Simulation summary

AgAuBr2 [P3m1], at 1.5 GPa by PBE+D3(BJ) -> unit cell dimension a 4.131 Å, cell parameter along the c axis 13.50 Å, calculated density 7.735 g/cm^3, average nearest-neighbor distance 2.730 Å, shortest Au–X distance (X in the first shell) 2.772 Å, distance from Au to its farthest first-shell neighbor 2.871 Å
Y3In2BN6 [P4mm] by PET-OMAD-S (machine-learned potential) -> lowest optical phonon frequency at Γ (imaginary shown as negative) -487.1 1/cm
tellurium-I, +1% equibiaxial strain in (10-10) by PBE+D3(BJ) (remark: without LO-TO splitting) -> maximum zone-center phonon frequency (no LO-TO splitting) 126 1/cm; vs measured: unstrained Te (crystalline tellurium, P3121): highest zone-centre phonon = 142 cm⁻¹ (Raman scattering)
Ga4PAs2Sb [I-42m] by PBE+D3 -> cell volume per atom 24.1 Å3/atom
NaLaZr2O6 [Amm2] by r²SCAN+D3(BJ)-ATM -> lowest optical phonon frequency at Γ (imaginary shown as negative) -72.44 1/cm
GaAlP2 [Pmn2_1], +3% (001) biaxial strain, out-of-plane dimension fixed by GFN1-xTB (tight binding) -> E(ε) − E(0) 17.89 meV atom⁻¹, mean biaxial stress (tension positive) 4.076 GPa
TaNbO5 [Pmm2] by PBEsol -> cell volume per atom 13.8 Å3/atom
β-silicon nitride, +1.2% equibiaxial strain in (0001) by GFN1-xTB (tight binding) -> cell volume per atom 11.5 Å3/atom; vs measured: unstrained Si3N4 (P63/m): volume = 10.39 Å³/atom (150 K, diffraction)